Computed values

trigonal Ga<sub>2</sub>NP [P3m1, trigonal] by GGA-PBEsol => crystallographic density D<sub>x</sub> 4.934 g/cm3, ⟨d<sub>NN</sub>⟩ 2.064 Å, a-axis lattice constant 3.503 Å, c 5.840 Å, average N-site bond length (4 nearest neighbors) 2.059 Å
trigonal ordered In<sub>0.5</sub>Al<sub>0.5</sub>P [P3m1, trigonal] by GGA-PBE => V/N 24 Å³ per atom
tetragonal AgRuTiW [P4mm, tetragonal] by GGA-PBEsol => enthalpy of formation 0.0 eV atom⁻¹
tetragonal AlAsIn<sub>2</sub>P<sub>2</sub> [I-4m2, tetragonal] by PET-OMAD-S (machine-learned potential) => V/N 24 Å³ per atom
InAl2N3 [I-4m2], -3% biaxial strain in the (001) plane by GGA-PBEsol => V/N 12 Å³ per atom
Au2SnIn [P3m1] by r²SCAN => Fermi velocity averaged over the Fermi surface 10.31 10⁵ m/s
tetragonal BLiO<sub>4</sub>Si [I-4, tetragonal], at a pressure of 10 GPa by HSEsol => computed bandgap 9.0 eV
rutile SnO2 [P42/mnm], started as Pnnm by rigid-ion Morse (force field) => V/N 12 Å³ per atom [measured: volume = 11.92 Å³/atom (diffraction)]
rhombohedral NaS<sub>2</sub>Sc [R-3m, rhombohedral] by GGA-PBEsol => V/N 20 Å³ per atom
A15 Nb<sub>3</sub>Sb, at a pressure of 3 GPa by WC => computed bandgap 0.0 eV [measured: Nb3Sb (A15, Pm-3n) at ambient pressure: band gap = 0 eV (a metal, no gap)]
rock-salt SSr [Fm-3m, cubic] by LDA => hole effective mass (harmonic mean over directions) 0.477 mₑ
wurtzite BP [P63mc] by GFN1-xTB (tight binding) => V/N 12 Å³ per atom [measured: BP (F-43m): volume = 11.77 Å³/atom (diffraction)]
tetragonal OPd, at a pressure of 10 GPa by HSE => computed bandgap 1.0 eV [measured: OPd (P42/mmc) at ambient pressure: band gap = 1.0 eV]
rock-salt SbSc [Fm-3m, cubic] by LDA => electronic density of states near the Fermi level (within about 0.2 eV) 0.185 states/eV per atom, Fermi velocity averaged over the Fermi surface 6.960 10⁵ m/s
trigonal Al<sub>3</sub>N<sub>2</sub>P [P3m1, trigonal] by GGA-PBEsol => elastic-constant Debye temperature T<sub>D</sub> 608.7 K
hexagonal La2O3 [P-3m1], at 6 GPa by PET-OMAD-S (machine-learned potential) (remark: doubtful: it relaxed to a cell whose proportions differ from the given one's by over 8%) => compression modulus 202 GPa [measured: La2O3 (A-type hexagonal, P-3m1) at ambient pressure: bulk modulus = 113 GPa]